Within optB86b-vdW, HfPtPd₂ (I4/mmm, no. 139) is found to have a density of states within about 0.2 eV of the Fermi energy of 0.400 states/eV per atom and an average vF of 4.608 10⁵ m/s.
Ca2AlGaNb2O10 (C2) was studied in r²SCAN (remark: without LO-TO splitting), where its ω_max(Γ) equals 905 cm^-1.
KLi₄NBr₂ (R3̄m, no. 166) was studied in M06-SX, where its theoretical band gap Eg equals 2.1 eV.
Within revTPSS, SnGe3Se3Te (Pm) (-1.6% biaxial strain in the (001) plane) is found to have a theoretical lowest direct band-gap energy E_dir of 0.598 eV.
KTlPb₂Br₆ (R3, no. 146) was studied in HSE, where its volume equals 39 Å³ per atom.
Within PET-OMat-S (machine-learned potential), PtPd3 (R-3m) is found to have a formation energy of 0.0 eV atom⁻¹.
Within r²SCAN+D3(BJ), ordered Hf₃Te₀.₅Se₁.₅ (Amm2, no. 38) (under biaxial strain of +0.5% in the (001) plane) (remark: without LO-TO splitting) is found to have an ω_max(Γ) of 206 cm^-1.
Within HSE12s, ordered Ba₀.₅Sr₀.₅NiO₃ (Fm3̄m, no. 225) is found to have a theoretical band gap Eg of 0.0 eV.
Within PET-OMAD-S (machine-learned potential), SrCP2 (R-3m) is found to have a formation energy of 0.0 eV atom⁻¹.
Within r²SCAN+rVV10, corundum-type Ti₂O₃ is found to have a density of states within about 0.4 eV of the Fermi energy of 0.534 states/eV per atom.
Ba₂Se₂S (P1̄, no. 2) was studied in r²SCAN, where its compression modulus equals 38 GPa.
SnCSi (Imm2, no. 44) was studied in DFT-LDA, where its density of states within about 0.2 eV of the Fermi energy equals 0.172 states/eV per atom.
Within HSE, Sr₂IrH₅ (I4mm, no. 107) is found to have a theoretical band gap Eg of 1.2 eV.
BaVBiO₆ (P312, no. 149) was studied in PET-MAD-S 1.6+D3(BJ) (machine-learned potential), where its volume equals 15 Å³ per atom.
Within TPSS, K₂HgSiSSe₃ (Cm, no. 8) is found to have an electron band mass of 0.22 m_0.
Within DFT-LDA, CsRbTlInTe₂ (Pm, no. 6) is found to have a formation energy of -0.6 eV atom⁻¹.
Within HISS, Ta₂ZrCN₂ (Pm, no. 6) is found to have a volume of 12 Å³ per atom.
Zn₂CdC₃N₆ (C2/m, no. 12) was studied in r²SCAN, where its formation energy equals -0.1 eV atom⁻¹.
Within GGA-PBEsol, Ag₄ZnCuAl₂ (Cmmm, no. 65) is found to have a density of states within about 0.2 eV of the Fermi energy of 0.230 states/eV per atom.
Within GGA-PBEsol, Sr2SeTe (P4/mmm) is found to have a wavenumber of the lowest-lying optical phonon at the Brillouin zone centre (negative if imaginary) of 53.68 cm^-1, a direction-averaged optical dielectric constant of 5.875 and a polarization-averaged long-wavelength refractive index of 2.424.
Bi2Te3 (Pnma) was studied in r²SCAN+D4, where its theoretical band gap Eg equals 0.8 eV. As measured, Bi2Te3 (trigonal, R-3m) has a band gap of 0.13 eV.
Within rVV10, Tl3SCl (C2/m) is found to have a formation energy of -0.7 eV atom⁻¹.
In₆P₅As (P4̄m2, no. 115) was studied in PET-OMAD-S (machine-learned potential), where its C44 equals 40.90 GPa, its Poisson's ratio (Hill) equals 0.292, its calculated Vickers hardness (empirical relation) equals 4.585 GPa, its longitudinal sound velocity vl (polycrystalline) equals 4.586 km s⁻¹, its polycrystalline transverse sound velocity equals 2.485 km s⁻¹ and its Debye temperature from elastic constants equals 279.2 K.
MgLiVO4 (Cmcm) (at 2.5 GPa) was studied in M08-HX, where its theoretical band gap Eg equals 8.7 eV. Experiment gives MgLiVO4 (Cmcm) at ambient pressure a band gap of 3.43 eV (powder, UV-Vis diffuse reflectance).